Compound; Space group; Case; Theory; Remark; Result; experimental value
As2 Cu3 K1 Rb2; R3̄m; -; GGA-PBEsol; -; "wavenumber of the lowest-lying optical phonon at the Brillouin zone centre (negative if imaginary) 47.35 cm-1; ⟨ε_∞⟩ 7.411; optical absorption threshold at 10 per micron 1.720 eV; optical reflectivity at a wavelength of 589 nm 35.41 %; refractive index at 589 nm 3.436; optical constant k at λ = 589 nm 1.264"; -
Ge1 Hf1 Ni1; P4/nmm; -; r²SCAN; -; "ρ 11.19 g cm⁻³; avg. NN distance r_NN 2.541 Å; lattice constant a 3.806 Å; c lattice constant 6.344 Å; ⟨d_NN⟩ (Hf site, 13-fold coordination) 2.996 Å"; -
InGa6As7; R3m; -0.8% biaxial strain in the (0001) plane; HSE; -; average volume per atom 23 Å^3/atom; -
Ba4 Bi1 Ni1 O8; Cmmm; +4.5% strain along the [001] axis, no transverse cell relaxation; PBEsol+DMFT; -; "max. long-lived d moment (PM state) 0.710 μB; highest instantaneous on-site magnetic moment of the d electrons 1.333 μB; mass enhancement factor 3.199"; -
Zn3STe2; I212121; -; PET-OMat-S (machine-learned potential); -; average volume per atom 24 Å^3/atom; -
Bi1 Hf2 N1; R3m; -; GGA-PBEsol; -; average volume per atom 17 Å^3/atom; -
Ag1 Cr2 Se4; Fd3̄m; ↑↑ spin arrangement; GGA-PBEsol; -; "lattice constant a 10.51 Å; ρ 6.043 g cm⁻³; avg. NN distance r_NN 2.498 Å"; -
C₂₀H₈I₂Mn₂O₈S₂; P1̄; -; rVV10; -; bulk modulus B_0 14 GPa; -
Ni2 Np1 Si2; I4/mmm; -; PBEsol+SOC; -; "N(E) within ~0.4 eV of E_F 1.484 states/eV per atom; largest single-site spin moment (m_max) 2.951 μB; maximum on-site orbital magnetic moment (absolute value) 2.945 μB"; -
In2Ga2As3Sb; Fmm2; -; SevenNet-0 (machine-learned potential); -; ΔH_f -0.2 eV per atom; -
Ca2IrZnC; P4/mmm; at 20 GPa; PET-OMat-S (machine-learned potential); -; average volume per atom 17 Å^3/atom; -
anticotunnite lithium oxide; -; -; r²SCAN; -; "optical absorption threshold at 10 per micron 7.191 eV; optical reflectivity at a wavelength of 589 nm 6.441 %; refractive index at 589 nm 1.680; optical constant k at λ = 589 nm 0.000; refractive index at 193 nm 2.012; optical constant k at λ = 193 nm 0.000"; Li2O (Fm-3m): refractive index = 1.64 (at 590 nm)
Al4 Mn1 Pd2; R3̄m; -; GGA-PBEsol; doubtful; "magnetocrystalline anisotropy energy (positive for an easy axis) -0.026 meV/atom; MAE per unit volume (positive for easy-axis anisotropy) -0.277 MJ/m³"; -
Zr2CoNiSi2; C2/m; -0.75% uniaxial strain along [100]; PET-OMat-S (machine-learned potential); -; average volume per atom 15 Å^3/atom; -
Cu1 O3 V1; Im3̄; -3% biaxial strain parallel to (001); r²SCAN; doubtful; elastic strain energy 28.17 meV/atom; -
In5Al3As5Sb3; R3m; -; PET-OMAD-S (machine-learned potential); without LO-TO splitting; highest-frequency Γ mode without LO–TO splitting 347 cm-1; -
spinel zinc gallate; -; [001] axis strained uniaxially by +0.8%; RS-DDH; -; computed direct gap E_g,dir 5.114 eV; -
M-fergusonite lutetium niobate; -; -; GGA-PBEsol; -; "lattice constant a 6.940 Å; cell parameter along the b axis 10.78 Å; c lattice constant 5.019 Å; ρ 7.871 g cm⁻³; avg. NN distance r_NN 1.937 Å; angle between the a and c axes of the conventional cell 131.8 degrees"; a = 6.981, b = 10.827, c = 5.041 Å (single crystal, single-crystal X-ray diffraction, on the paper's own axes)
Cs1 Ge2 La1 O6; P4/mmm; -; SevenNet-0 (machine-learned potential); without LO-TO splitting; highest-frequency Γ mode without LO–TO splitting 537 cm-1; -
L12 TiPd3; Pm-3m; -; rMS-RPBEl; -; "N(E) within ~0.2 eV of E_F 0.417 states/eV per atom; mean Fermi velocity ⟨v_F⟩ 2.445 10⁵ m/s"; -
Al3 Pt1 Ru2; P4/mmm; -; PBEsol+SOC; -; N(E) within ~0.2 eV of E_F 0.496 states/eV per atom; -
Bi2 O6 Te1; Aea2; -0.75% biaxial strain parallel to (001); HSE; -; computed E_g 2.8 eV; -
Ba1 Na2 Nb2 O7; I4/mmm; -; GGA-PBEsol; -; average volume per atom 13 Å^3/atom; -
Co12 Mo2 Ta1 W1; P6̄m2; +1% biaxial strain parallel to (0001); PBEsol+DMFT; -; "max. long-lived d moment (PM state) 0.247 μB; highest instantaneous on-site magnetic moment of the d electrons 1.776 μB; mass enhancement factor 1.553"; -